Computed values

Crystal, Space group, System, Method, Remark, Result, experiment
monoclinic ZrWSn2Se8 (zirconium tungsten tin selenide), "C2/m, No. 12", -, DFT-PBEsol, -, density of states within about 0.4 eV of the Fermi level 0.479 states/eV per atom, -
tetragonal intermetallic SnPb, "P4/mmm, No. 123", (1+1) SL, DFT-PBE, "doubtful: the k-mesh, or the interpolation on it, may be too coarse", density of states within about 0.4 eV of the Fermi level 0.500 states/eV per atom, -
Ag, Fm-3m, -, DFT (LDA), doubtful, density of states within about 0.4 eV of the Fermi level 0.262 states/eV per atom, -
orthorhombic intermetallic MnFeCo6, "Pmm2, No. 25", (2+2) SL, DFT-PBE, doubtful, density of states within about 0.4 eV of the Fermi level 1.345 states/eV per atom; spin polarisation near the Fermi level -24.84 %; largest spin moment on one atom 2.416 μB, -
tetragonal NbSF2, "P4/mmm, No. 123", -, DFT-PBEsol, doubtful, density of states within about 0.4 eV of the Fermi level 0.468 states/eV per atom, -
tetragonal Ba4BiSb (barium bismuth antimonide), "I4mm, No. 107", (1+1) SL, WC, -, density of states within about 0.4 eV of the Fermi level 0.684 states/eV per atom; shear modulus (Hill average) 16.23 GPa; Young's modulus (Hill average) 40.95 GPa; highest zone-centre vibration of the computed cell 104.4 cm⁻¹; Poisson's ratio (Hill average) 0.261; longitudinal speed of sound in a polycrystal 2.932 km/s, -
WGaB, Cmcm, -, DFT-PBEsol, -, density of states within about 0.4 eV of the Fermi level 0.204 states/eV per atom, -
orthorhombic TaWMo2P4 (tantalum tungsten molybdenum phosphide), "Pmm2, No. 25", -, DFT-PBE, -, density of states within about 0.4 eV of the Fermi level 0.437 states/eV per atom, -
ZrTiGe2, Pmn21, -, DFT (r2SCAN), -, density of states within about 0.4 eV of the Fermi level 0.368 states/eV per atom, -
trigonal intermetallic LiMg, "P-3m1, No. 164", (2+2) SL, DFT-PBE, -, density of states within about 0.4 eV of the Fermi level 0.459 states/eV per atom, -
PdIr, P-6m2, 3 + 3 superlattice, DFT-PBE, -, density of states within about 0.4 eV of the Fermi level 1.511 states/eV per atom, -
CdGeN2, P3m1, -, PBE+D3(BJ), -, density of states within about 0.4 eV of the Fermi level 0.114 states/eV per atom, -
BaSrPt2As2, P-6m2, 4 + 4 superlattice, DFT (LDA), "doubtful: differences from other cells or methods may come from unequal k-meshes, smearings or other settings", density of states within about 0.4 eV of the Fermi level 0.564 states/eV per atom, -
PtPdTe2Se2, P2, 2 + 2 superlattice, PBE+D3(BJ), -, density of states within about 0.4 eV of the Fermi level 0.404 states/eV per atom, -
hexagonal TaVC2 (tantalum vanadium carbide), "P-6m2, No. 187", -, DFT (r2SCAN), -, density of states within about 0.4 eV of the Fermi level 0.436 states/eV per atom; spin polarisation near the Fermi level 8.76 %; largest spin moment on one atom 0.933 μB, -
L10 PtFe, -, -, DFT-PBE, -, density of states within about 0.4 eV of the Fermi level 0.758 states/eV per atom; spin polarisation near the Fermi level -40.85 %; largest spin moment on one atom 2.944 μB, "ordered moment = 2.8 μB (for Fe, by neutron diffraction, on a bulk sample)"
monoclinic NbMoS4 (niobium molybdenum sulfide), "Cm, No. 8", -, optB88-vdW, -, density of states within about 0.4 eV of the Fermi level 0.541 states/eV per atom, -
orthorhombic intermetallic Ag5CuSn2, "Pmm2, No. 25", -, PW91, -, density of states within about 0.4 eV of the Fermi level 0.278 states/eV per atom, -
Pt3As, I4/mmm, -, vdW-DF-C09, -, density of states within about 0.4 eV of the Fermi level 0.560 states/eV per atom, -
tetragonal TiVCN, "P4/mmm, No. 123", -, DFT-PBEsol, -, density of states within about 0.4 eV of the Fermi level 0.523 states/eV per atom, -
trigonal HfZrSSeTe2, "P3m1, No. 156", (2+2) SL, DFT (LDA), -, density of states within about 0.4 eV of the Fermi level 0.259 states/eV per atom, -
orthorhombic Ni2InSb (nickel indium antimonide), "Pmn2_1, No. 31", -, DFT (LDA), doubtful: it relaxed to a cell whose proportions differ from the given one's by over 8%, density of states within about 0.4 eV of the Fermi level 0.372 states/eV per atom, -
LaNi2Ge2, I4/mmm, -, vdW-DF-C09, -, density of states within about 0.4 eV of the Fermi level 0.761 states/eV per atom, -
hexagonal YGe2 (yttrium germanide), "P6/mmm, No. 191", -, DFT (r2SCAN), -, density of states within about 0.4 eV of the Fermi level 0.444 states/eV per atom, -
hexagonal MnAs (manganese arsenide), "P6_3/mmc, No. 194", -, DFT-PBEsol, -, density of states within about 0.4 eV of the Fermi level 0.791 states/eV per atom; spin polarisation near the Fermi level -23.39 %; largest spin moment on one atom 2.507 μB, "ordered moment = 3.3 μB (for Mn, 4 K, neutron diffraction)"
Pd, -, -, DFT-PBEsol, doubtful, density of states within about 0.4 eV of the Fermi level 1.626 states/eV per atom, -
tetragonal CoNiSi4 (cobalt nickel silicide), "P4/nmm, No. 129", (2+2) SL, DFT (LDA), -, density of states within about 0.4 eV of the Fermi level 0.205 states/eV per atom, -
rhombohedral NiSe, -, -, LAK, -, density of states within about 0.4 eV of the Fermi level 0.517 states/eV per atom, -
Zr2HfTaGe4, Pmmm, 1 + 1 superlattice, PW91, -, density of states within about 0.4 eV of the Fermi level 0.462 states/eV per atom, -
hexagonal NbWAlC (niobium tungsten aluminum carbide), "P6_3mc, No. 186", -, RPBE, -, density of states within about 0.4 eV of the Fermi level 0.423 states/eV per atom, -
FeCoB2, Pmn21, -, DFT-PBE, -, density of states within about 0.4 eV of the Fermi level 0.674 states/eV per atom; spin polarisation near the Fermi level -48.19 %; largest spin moment on one atom 1.253 μB, -
orthorhombic SnSi2CGe2, "Imm2, No. 44", -, TPSS, -, density of states within about 0.4 eV of the Fermi level 0.203 states/eV per atom, -